BaCaSb (100) [P4/nmm, tetragonal], thickness t = 4.9 Å; r2SCAN; avg. NN distance r<sub>NN</sub> 3.261 angstrom; height difference between the highest and lowest nuclei in the film 3.723 angstrom; minimum distance between any two atoms 3.132 angstrom
IrAu<sub>2</sub>Zn<sub>5</sub> (100) [I4/mmm, tetragonal], thickness t = 10.0 Å; SOGGA (remark: doubtful: the cells may differ in a second way, such as a distortion that only some of them made, so their differences needn't come from the stated change); work function Φ 4.6 eV
Pd<sub>2</sub>CuIn (100) [I4/mmm, tetragonal], thickness t = 6.1 Å; r2SCAN; N(E) within ~0.2 eV of E<sub>F</sub> 0.341 states/eV per atom
Nb<sub>6</sub>FeSn<sub>2</sub> [P31m, trigonal], Ga<sub>Sn</sub>, sublattice concentration 1/6; r2SCAN; N(E) within ~0.4 eV of E<sub>F</sub> 0.695 states/eV per atom
Na<sub>5</sub>InS<sub>4</sub> [P2<sub>1</sub>/m, monoclinic], Al<sub>In</sub>, sublattice concentration 1/4; r2SCAN; unit cell dimension a 6.752 angstrom; unit-cell edge length b 8.737 angstrom; unit cell dimension c 7.776 angstrom; ⟨d<sub>NN</sub>⟩ (dopant site, 4-fold coordination) 2.289 angstrom; volume change per atom -1.157 %
ZnPo [F-43m], neutral F interstitial, 32-atom cell, Zn-rich; HSE06 (remark: doubtful: it includes the strain energy of another functional's geometry); formation energy -1.6 eV
Ba<sub>2</sub>Au<sub>2</sub>SnAs [P-6m2, hexagonal], neutral V<sub>Au</sub> (next to 3 As), 24 atoms per supercell, pure elements as reference; r2SCAN; formation energy 0.9 eV
CrAl [P4/nmm, tetragonal]; PBEsol; N(E) within ~0.4 eV of E<sub>F</sub> 0.589 states/eV per atom
Y<sub>3</sub>Si<sub>4</sub> [Cmcm, orthorhombic]; PBEsol; N(E) within ~0.4 eV of E<sub>F</sub> 0.383 states/eV per atom; Hill shear modulus 59.71 GPa; isotropic Young's modulus in the Voigt–Reuss–Hill (VRH) scheme 144.9 GPa; polycrystalline Poisson's ratio ν (Hill average) 0.214
Zr<sub>2</sub>InN [P2<sub>1</sub>/m, monoclinic], P<sub>N</sub>, sublattice concentration 1/8; LDA; N(E) within ~0.4 eV of E<sub>F</sub> 0.537 states/eV per atom
LiF<sub>2</sub>H [P6<sub>3</sub>/mmc, hexagonal], neutral V<sub>Li</sub>, 32 atoms/cell; PBEsol; net spin magnetic moment per cell 0.999 μ_B; largest atomic spin magnetic moment 0.124 μ_B
In<sub>2</sub>B<sub>5</sub>N<sub>7</sub> [Cm, monoclinic], Si<sub>B</sub> (site 4 of 5), sublattice concentration 1/15; HSE06; theoretical widest gap in the density of states around E<sub>F</sub> 0.396 eV; theoretical E<sub>LUMO</sub> − E<sub>HOMO</sub> 0.396 eV; largest atomic spin magnetic moment 0.295 μ_B
In<sub>3</sub>Al<sub>2</sub>N<sub>2</sub>P<sub>3</sub> (11-20) [R3m, rhombohedral], thickness t = 7.6 Å; r2SCAN; avg. NN distance r<sub>NN</sub> 2.179 angstrom; height difference between the highest and lowest nuclei in the film 6.922 angstrom; minimum distance between any two atoms 1.790 angstrom
Ga<sub>2</sub>Al<sub>2</sub>NP<sub>3</sub> [P1, triclinic], neutral V<sub>Ga</sub> (next to 4 P), 32 atoms per supercell, pure elements as reference; PBEsol; formation energy 3.6 eV
TiCo [Pm-3m, cubic], Al<sub>Co</sub>, sublattice concentration 1/16; PBEsol; N(E) within ~0.4 eV of E<sub>F</sub> 1.120 states/eV per atom; degree of spin polarisation around E<sub>F</sub> 10.80 %; net spin magnetic moment per cell 11.44 μ_B; largest atomic spin magnetic moment 0.893 μ_B
Tl<sub>3</sub>AsSe<sub>3</sub> [R3m, rhombohedral], neutral V<sub>Tl</sub>, 28 atoms per supercell, pure elements as reference; r2SCAN; formation energy 1.6 eV
LaRh<sub>2</sub>P<sub>2</sub> (100) [I4/mmm, tetragonal], thickness t = 6.2 Å; optB88-vdW; N(E) within ~0.2 eV of E<sub>F</sub> 0.816 states/eV per atom
Ga<sub>7</sub>PSb<sub>6</sub> [P1, triclinic], neutral V<sub>Ga</sub> (site 6 of 7), 28 atoms per supercell, pure elements as reference; r2SCAN; formation energy 2.4 eV
Sc4AsSe4 [I4/m], (001) surface, 5.4 Å film; MACE-MPA-0 (machine-learned potential); γ<sub>surf</sub> 0.3 J/m^2
ordered InP<sub>0.25</sub>As<sub>0.5</sub>Sb<sub>0.25</sub> (100) [I-42m, tetragonal], thickness t = 6.1 Å; r2SCAN (remark: doubtful); work function Φ 5.0 eV
ordered AgHg<sub>2</sub>In<sub>0.5</sub>Ga<sub>0.5</sub>Se<sub>4</sub> [Pm, monoclinic]; PET-OMat-S (machine-learned potential); transverse acoustic velocity v<sub>T</sub> in polycrystalline form 1.487 km/s; elastic Debye temperature θ<sub>D</sub> 161.9 K
PtFe [Pmma, orthorhombic]; HSE06; magnetic moment per atom 1.8 μB/atom [measured: PtFe (P4/mmm): net moment 1.7 μB/atom]
MoPtPd, film, in (110) orientation,, thickness ≈ 11 Å, indices referred to the ordered cell; HSEsol; N(E) within ~0.2 eV of E<sub>F</sub> 0.592 states/eV per atom
Ru<sub>3</sub>Ir<sub>2</sub>NiAl<sub>2</sub>, film, in (110) orientation,, thickness: approx. 8 Å, indexing: ordered cell, substitution: Ti for outermost Al; r2SCAN; work function Φ 4.8 eV